Formula  Space group  System  Theory  Remark  Atomic volume [Å³ per atom]  measured
Ge5SSeTe3  R3m, #160  -  HSE06  doubtful: two programs disagree under PBEsol  35.6  -
Al3P2Sb  Cm  -  HSE06  -  23.2  -
delta-AuSn  -  +0.5% [11-20] uniaxial strain  PET-OMat-S (machine-learned potential)  -  23.9  unstrained AuSn (P63/mmc): volume 22.35 Å³/atom (diffraction)
L12 Mn<sub>3</sub>Ge  Pm-3m  -2.4% [001] uniaxial strain  LAK  doubtful  15.9  -
Cd<sub>3</sub>ZnTe<sub>4</sub>  Amm2  -  r²SCAN  -  33.5  -
ScAl<sub>7</sub>N<sub>8</sub>  P3m1  -  r²SCAN  -  10.9  -
In<sub>2</sub>SbTe  P4/mmm  -  r²SCAN  -  29.1  -
Sn<sub>2</sub>InN  R-3m  -  r²SCAN  -  20.8  -
In<sub>3</sub>Al<sub>2</sub>AsSb<sub>4</sub>  R3m  +1% isotropic strain within the (10-10) plane  PBEsol  -  31.4  -
ScAuS2  R3m  -  r²SCAN  -  20.6  -
In3Al3Sb2As4  P3m1  -3% biaxial strain in the (11-20) plane  PBEsol  -  26.5  -
CaZnSbH  R-3m  -  PBEsol  -  20.2  -
BaSe<sub>2</sub>O<sub>6</sub>  R3  -  LDA  -  22.0  -
SrAg<sub>4</sub>P<sub>2</sub>  R-3m  -  HISS  -  19.9  -
PtPdIn  C2/m  -  PET-OMAD-S (machine-learned potential)  -  16.3  -
AlGaNP  P1  +1.5% [100] uniaxial strain  r²SCAN  -  15.4  -
InCrO2  R-3m  +0.5% biaxial strain in the (11-20) plane  HSE06  -  12.7  -
Li<sub>2</sub>HfIn<sub>3</sub>  P4/mmm  -  PET-OMAD-S (machine-learned potential)  -  19.1  -
La2Cr2O3S2  I4/mmm  -  r2SCAN+rVV10  not the ground state  16.3  -
Al<sub>5</sub>AsSb<sub>4</sub>  R3m  -  HSE06  -  28.0  -
BeAg2TiS4  I-42m  -2% uniaxial strain along [100]  PBEsol  -  19.4  -
TaNbPd<sub>4</sub>  C2/m  -  PBEsol  -  15.3  -
MgY2HfO6  R-3  -  PBEsol  -  12.5  -
In<sub>3</sub>GaPSb<sub>3</sub>  R3m  -  PBEsol  -  30.7  -